{"formula": "Al2Ag2STe3", "sg": "C2", "xc": "DFT-LDA", "remark": "doubtful: it includes the strain energy of another functional's geometry", "formation energy from the elements [eV/atom]": -0.4}
{"formula": "Ta2W2Mo", "sg": "I4mm", "xc": "MACE-MPA-0 (machine-learned potential)", "remark": "without LO-TO splitting", "highest-frequency Γ mode without LO–TO splitting [cm^-1]": 229}
{"formula": "Lu4Sr3O9", "sg": "R32", "xc": "GGA-PBEsol", "bulk modulus K [GPa]": 125}
{"formula": "Mo9TiTa2", "sg": "Immm", "xc": "HSE", "formation energy from the elements [eV/atom]": -0.1}
{"formula": "lanthanum oxide", "sg": "R-3c", "xc": "r²SCAN", "lowest optical phonon frequency at Γ (imaginary shown as negative) [cm^-1]": 111.2, "average lattice thermal conductivity at 300 K [W/mK]": 5.412, "300 K lattice thermal conductivity (LTC) transverse to the c axis [W/mK]": 5.787, "lattice thermal conductivity parallel to c (300 K) [W/mK]": 4.662, "Tr(κL)/3 at 300 K with zero isotopic mass variance [W/mK]": 5.412}
{"formula": "C40 vanadium disilicide", "sg": "P6222", "case": "+1% equibiaxial strain in (11-20)", "lab value": "unstrained VSi2 (P6422): volume 12.82 Å³/atom (diffraction)", "xc": "GGA-PBEsol", "V/N [Å³ per atom]": 13}
{"formula": "GaPbCsCl6", "sg": "P312", "xc": "mBJ", "remark": "doubtful", "effective mass of electrons [m_0]": 3.86}
{"formula": "gallium arsenide", "sg": "P63/mmc", "lab value": "GaAs (zincblende, F-43m): band gap 1.43 eV", "xc": "HLE17", "computed band-gap energy [eV]": 0.0}
{"formula": "InBP2", "sg": "R3m", "case": "+2.4% uniaxial deformation along [1-100]", "xc": "r²SCAN", "lattice parameter c [angstrom]": 18.76, "calculated density [g/cm3]": 4.203, "average nearest-neighbor distance [angstrom]": 2.126, "minimum distance from P to its nearest neighbors [angstrom]": 1.937, "longest P bond length in the first coordination shell [angstrom]": 2.287, "mean transverse strain ε_trans [%]": -0.560}
{"formula": "ZnHfSc2", "sg": "P4/mmm", "xc": "mBEEF", "formation energy from the elements [eV/atom]": -0.2}
{"formula": "YLu3Ni4Sb4", "sg": "P-43m", "xc": "r²SCAN", "average lattice thermal conductivity at 300 K [W/mK]": 6.784, "Tr(κL)/3 at 300 K with zero isotopic mass variance [W/mK]": 6.870}
{"formula": "Ti2CaSrN4", "sg": "P4mm", "xc": "PET-OMat-S (machine-learned potential)", "G_VRH [GPa]": 48.43, "Young's modulus E in the Hill approximation [GPa]": 128.8, "elastic tensor component C11 [GPa]": 178.2, "elastic tensor component C12 [GPa]": 150.1, "elastic tensor component C13 [GPa]": 74.08, "elastic tensor component C33 [GPa]": 193.8}